Crystal  Symmetry  System  Functional  Remark  Volume [Å³/atom]  expt.
Se (elemental selenium)  #136  -  vdW-DF-cx  doubtful: the k-mesh, or the interpolation on it, may be too coarse  25.7  Se (P21/c): volume 30.28 Å³/atom (diffraction)
GeBi2S4  #119  -  SevenNet-l3i5 (machine-learned potential)  -  25.1  -
Hg2ZnSb2  P3m1  -  r2SCAN meta-GGA  -  26.1  -
W3Co3Pt2  #25  -  r2SCAN meta-GGA  -  14.2  -
Pd9Ni2Au  P4/mmm  at 6 GPa  r2SCAN meta-GGA  doubtful  14.2  -
CSe2 (carbon diselenide)  #64  -  rev-vdW-DF2  -  28.2  -
Li2GeO3 (lithium metagermanate)  #44  -  HSE06 hybrid DFT  -  10.5  Li2GeO3 (Cmc21): volume 10.66 Å³/atom (diffraction)
Cu6SnMoS8  F-43m  at 2 GPa  PET-OMat-S+D3(BJ) (machine-learned potential)  -  18.4  -
Ga2Se3 (gallium sesquiselenide)  #169  +0.5% biaxial strain in the (10-10) plane  DFT (PBEsol)  -  24.8  unstrained Ga2Se3 (Cc): volume 24.56 Å³/atom (diffraction)
AgZn2GaO4  #121  at 4 GPa  HSE06 hybrid DFT  -  12.4  -
anatase TiO2  I41/amd  -  GFN1-xTB (tight binding)  -  10.2  volume 11.36 Å³/atom (diffraction)
MgGa6Al  #123  at 5 GPa  HSEsol  -  16.2  -
TaFe2Al  P4/mmm  -  WC  -  12.8  -
TiPt8  I4/mmm  -  r2SCAN meta-GGA  -  15.2  volume 14.96 Å³/atom (diffraction)
Hf3C2N  #164  -  optPBE-vdW  -  12.4  -
Co2RhNi2Al5  #38  +1% biaxial strain in the (010) plane  DFT (PBEsol)  -  12.0  -
RbLiH2Br2Cl2  #5  +1.2% uniaxial strain along [010]  DFT (PBEsol)  -  24.9  -
hcp aluminium  #194  +0.8% uniaxial strain along [0001]  PET-OMat-S (machine-learned potential)  -  16.6  unstrained Al (Fm-3m): volume 16.60 Å³/atom (diffraction)
Ag4Sn  #12  -  HSE06 hybrid DFT  -  18.7  -
ZrTeBrI  #160  -  rev-vdW-DF2  -  33.3  -
Ti3Co8Al  #156  -  MACE-MPA-0 (machine-learned potential)  -  12.3  -
Zn3NbAu4  #123  -  r2SCAN meta-GGA  -  16.1  -
AuPd2CoSn2  #156  -  DFT (PBEsol)  -  16.1  -
Cu4Ni2SiGeO10  #8  -  DFT (PBEsol)  doubtful  11.4  -